DFT results

| crystal | functional | calculated Eg [eV] | expt. |
|---|---|---|---|
| cotunnite-type BaBrCl | r²SCAN+rVV10 | 4.89 | - |
| spinel MgAl2S4 | r²SCAN | 3.00 | MgAl2S4 (Pnma): band gap 4.14 eV (single crystal, 300 K, optical energy gap) |